First-principles data

| Crystal | Space group | Theory | Cell volume per atom [Å^3/atom] | lab value |
|---|---|---|---|---|
| cadmium phosphite | R-3 | r2SCAN | 12 | volume 12.26 Å³/atom (293 K, diffraction) |
| PdThS<sub>3</sub> | Pnma | r2SCAN+rVV10 | 21 | - |
| Zr<sub>5</sub>Ge<sub>3</sub>Te | C2/c | r2SCAN | 20 | - |
| BaPtAl | R-3m | r2SCAN+rVV10 | 30 | - |
| Y<sub>2</sub>TeSe<sub>2</sub> | R-3m | r2SCAN | 32 | - |
| RuIr | P-6m2 | r2SCAN | 14 | - |
| NdYZn2As2O2 | R3m | r2SCAN | 18 | - |
| NaSc2Zr2C3Cl2 | R-3m | r2SCAN+rVV10 | 15 | - |
| Cd<sub>2</sub>Zn<sub>2</sub>PSeSBr | P222<sub>1</sub> | r2SCAN | 25 | - |
| Sr<sub>4</sub>Ta<sub>2</sub>O<sub>9</sub> | P2<sub>1</sub>/c | r2SCAN | 14 | - |
| La<sub>3</sub>B<sub>3</sub>N | R3m | r2SCAN | 20 | - |
| Ni<sub>3</sub>Ga<sub>2</sub>Te<sub>2</sub> | R-3m | r2SCAN | 18 | - |
| ScCu4As2 | P42/mnm | r2SCAN | 14 | - |
| Ti<sub>2</sub>Mn<sub>3</sub>Co | P6<sub>3</sub>/mmc | r2SCAN | 14 | - |
| Zn<sub>2</sub>BeSe<sub>3</sub> | Cmc2<sub>1</sub> | r2SCAN | 21 | - |
| Lu2MgS4 | Fd-3m | HSEsol | 23 | volume 23.44 Å³/atom (diffraction) |
| KAlSe<sub>2</sub> | I4/mcm | r2SCAN | 26 | - |
| Hf2SnO6 | P42/mnm | HSE06 | 12 | - |
| KTi6Ru6Al2Bi2 | Pmm2 | r2SCAN | 18 | - |
| Zr<sub>2</sub>Ta | P-3m1 | r2SCAN | 21 | - |
| Mg<sub>2</sub>Sn<sub>3</sub>O<sub>8</sub> | P6<sub>3</sub>mc | HSE06 | 12 | - |
| Ba<sub>5</sub>SrPb<sub>2</sub>Ti<sub>3</sub>SnO<sub>18</sub> | P1 | r2SCAN | 14 | - |
| K3AuO2 | P41212 | r2SCAN | 21 | - |
| B<sub>2</sub>SO<sub>6</sub> | P2<sub>1</sub>/c | r2SCAN+rVV10 | 11 | - |